{"compound": "titanium oxide (TiO₂)", "space_group": "P3₂21, no. 154", "system": "-0.75% (0001) biaxial strain", "method": "GFN1-xTB (tight binding)", "volume [Å³/atom]": 16.9, "measured": "unstrained TiO2 (P42/mnm): volume 10.40 Å³/atom (diffraction)"}